Crystal & Space group & System & Method & Remark & Result & experiment \\
\hline
tetragonal YUBi$_2$ & No. 123 & - & PBEsol+SOC & - & magnetization M 0.6 μB/atom & - \\
triclinic C$_{38}$H$_{52}$N$_2$Te$_2$ & No. 2 & - & rVV10 & doubtful: the cell isn't fully relaxed & ΔE$_f$ -0.1 eV/atom & - \\
monoclinic CH$_3$Br & No. 14 & - & rVV10 & - & crystallographic density D$_x$ 2.367 g/cm^3; mean NN distance 1.270 Å; unit-cell parameter a 4.095 Å; unit-cell parameter b 9.065 Å; c-axis length 7.490 Å; angle β between the conventional lattice vectors a and c 106.7 deg & - \\
monoclinic C$_{28}$H$_{18}$N$_2$O$_2$ & No. 14 & - & r2SCAN+D4 & - & calculated E$_g$ (direct) 0.634 eV & C28H18N2O2 (P21/c): optical gap 1.7 eV (film, UV-vis absorption edge) \\
cubic RhLi$_7$ & No. 225 & - & GAM & - & average DOS within approximately ±0.2 eV of the Fermi level 0.436 states/eV per atom & - \\
tetragonal HfTiRuNi & No. 99 & - & TM & - & ΔE$_f$ -0.5 eV/atom & - \\
rhombohedral Sc$_5$SeTe$_4$ & No. 166 & - & MACE-MPA-0 (machine-learned potential) & - & bulk modulus B 61 GPa & - \\
rhombohedral GeSb$_2$Se$_2$Te$_2$ & No. 166 & - & HSE12s & - & calculated VBM–CBM gap 0.0 eV & - \\
monoclinic ZrMo$_2$Se$_4$Te$_2$ & No. 8 & - & BEEF-vdW & doubtful: it includes the strain energy of another functional's geometry & ΔE$_f$ -0.6 eV/atom & - \\
hexagonal Hf$_3$Co$_2$Ag$_3$ & No. 189 & - & HSE06 & - & average DOS within approximately ±0.2 eV of the Fermi level 0.306 states/eV per atom & - \\
orthorhombic NiCu$_5$ & No. 65 & at p = 10 GPa & vdW-DF2 & - & average DOS within approximately ±0.2 eV of the Fermi level 0.365 states/eV per atom & - \\
rhombohedral Sc$_4$Se$_3$Te$_3$ & No. 166 & -0.75% (0001) biaxial strain & HSE06+D3 & - & unit-cell parameter a 3.954 Å; c-axis length 59.75 Å; crystallographic density D$_x$ 4.923 g/cm^3; mean NN distance 2.751 Å; minimum first-shell distance around Sc 2.607 Å; longest Sc–neighbour distance in the first coordination sphere 2.857 Å & - \\
Sc2BC2 & I4/mmm & -0.75% biaxial strain in the (001) plane & PBEsol & - & strain along the (001) plane normal 0.133 % & - \\
monoclinic Cu$_2$InGa$_4$ & No. 12 & -3% (100) biaxial strain & r²SCAN & - & unit-cell parameter a 8.498 Å; unit-cell parameter b 4.953 Å; c-axis length 5.941 Å; crystallographic density D$_x$ 7.401 g/cm^3; mean NN distance 2.521 Å; minimum first-shell distance around Ga 2.465 Å & - \\
ZnSiPSb & Cc & - & PBEsol & - & V/N 23 Å3/atom & - \\
tetragonal SnGe$_2$C$_4$Si & No. 82 & - & PBEsol & - & V/N 12 Å3/atom & - \\